Calculated properties

lead titanate [R3m, #160]; DFT (r2SCAN); volume per atom 12.5 Å3/atom; vs experiment: PbTiO3 (P4mm): volume 12.62 Å³/atom (298 K, diffraction)
ZrTiSi2 [Pmc21, #26], ε_[001] = -0.5%, uniaxial; PET-OMAD-S (machine-learned potential); volume per atom 16.0 Å3/atom
Pb2SbNbO6 [Amm2, #38]; DFT-PBE; hole eff. mass (directional harmonic avg.) 0.881 mₑ
CsKF2 [R-3m, #166]; mBJ; theoretical VBM–CBM gap 8.04 eV